Calculations on orthorhombic LuSi in Cmcm, #63 with HSE06 yield a lowest optical phonon at the zone centre (negative if imaginary) of 112.0 cm⁻¹.

Calculations on MoSi2-type Au2Al ((110) biaxial strain, ε = +1%) with r2SCAN yield a strain normal to the (110) plane of -1.218 %.

In the lab, S (Fddd) shows a volume of 25.52 Å³/atom (diffraction). Calculations on S in P42/mnm with HSE06+D3(BJ) yield a volume of 21.0 Å³/atom.

With PET-OMat-S (machine-learned potential), we obtain for orthorhombic V7Al in Cmmm, #65 (remark: without LO-TO splitting) a top optical phonon of 385 cm-1.

Calculations on rhombohedral Ga2SnPbSe2 in R3m, #160 with r2SCAN+rVV10 (remark: doubtful: the cells may differ in a second way, such as a distortion that only some of them made, so their differences needn't come from the stated change) yield a bulk modulus of 36 GPa.

In experiments on CsIO3 (R3m), the band gap is 4.2 eV (powder). With r2SCAN+D4, we obtain for rhombohedral CsIO3 in R3m, #160 a calculated band gap of 3.44 eV.

Calculations on Zn3Si in Cmmm with PBEsol (remark: without LO-TO splitting) yield a top optical phonon of 234 cm-1.

Calculations on orthorhombic La2ZnSi in Amm2, #38 with r2SCAN yield an energy of formation of -0.58 eV/atom.

Calculations on CsRb3Sr2Ca2As4 in Fmm2 (at 1 GPa) with PBEsol yield a lowest optical phonon at the zone centre (negative if imaginary) of 33.21 cm⁻¹.

With PBEsol, we obtain for rhombohedral TlScF6 in R-3, #148 (remark: doubtful: two programs disagree under PBEsol) a lowest optical phonon at the zone centre (negative if imaginary) of 79.23 cm⁻¹.

Calculations on rhombohedral Na4AgCl5 in R-3m, #166 with PBEsol+D3 yield a lowest optical phonon at the zone centre (negative if imaginary) of 55.12 cm⁻¹.

Calculations on orthorhombic Zr3SiSe in Cmcm, #63 with HSE12 yield a density of states within about 0.2 eV of the Fermi level of 0.243 states/eV per atom.